aluminum orthotantalate [P2/c] was studied in HSE06@PBE, where its calculated widest gap near the Fermi level equals 5.569 eV and its calculated gap between filled and empty levels equals 5.569 eV.
A (100) film of silicon(IV) oxide (around 13 angstroms thick, outermost oxygen swapped out for sulfur) was studied in HSE06@PBE, where its electron affinity equals 3.3 eV.
I$_{3}$ClF$_{12}$ [Cm] was studied in DFT (LDA), where its hole mass (harmonic mean over directions) equals 1.724 m_e.
The (100) surface of chalcostibite CuSbS2 [Pnma] (12.0 Å film) was studied in DFT (PBE), where its electron affinity equals 4.8 eV. When CuSbS2 (Pnma) is measured, the electron affinity is 3.43 eV (XPS).
Within DFT (PBE), a (11$\bar{2}$0) slab of GaInNAs [P3m1] (3.8-Å-thick slab) (remark: doubtful: it includes the strain energy of another functional's geometry) is found to have a surface energy of 0.5 J/m².
Co$_{3}$FeMn$_{2}$P$_{3}$ [Amm2] was studied in DFT (PBEsol) (remark: doubtful: the average over energy may be far from the value at the Fermi level itself, and can even change the other way), where its density of states within about 0.4 eV of the Fermi level equals 0.646 states/eV per atom and its spin polarisation near the Fermi level equals -31.28 %.
A sheet of Ga3Te2Se was studied in DFT (LDA), where its calculated widest gap near the Fermi level equals 1.502 eV and its calculated gap between filled and empty levels equals 1.502 eV.
Within DFT (PBEsol), a (100) slab of lanthanum nickel borocarbide [I4/mmm] (7.5-Å-thick slab) is found to have a mean distance to the nearest neighbour of 1.855 Å, a distance between the film's outermost nuclei of 5.824 Å and a shortest distance between two atoms of 1.464 Å.
Within mBJ, F at the O position (site 2 of 2) in AlGaO$_{3}$ [R32] (F doping level: 16.7%) is found to have a calculated widest gap near the Fermi level of 2.617 eV and a calculated gap between filled and empty levels of 0.596 eV. Measurements on AlGaO3 (alloy, R-3c) find a band gap of 6.45 eV (film, XPS energy-loss onset).
Within DFT (LDA), a (11$\bar{2}$0) slab of Al$_{4}$AuPd [R$\bar{3}$m] (4.2-Å-thick slab) is found to have a density of states within about 0.2 eV of the Fermi level of 0.630 states/eV per atom.
A sheet of germanane (germanium monohydride) [P$\bar{3}$m1] (1 ML) was studied in r2SCAN+rVV10, where its ionization energy equals 5.0 eV.
Within PBE+D3(BJ), a (110) slab of LiSi$_{2}$N$_{3}$ [Cmc2$_{1}$] (13.7-Å-thick slab) (remark: doubtful: it includes the strain energy of another functional's geometry) is found to have a surface energy of 2.2 J/m².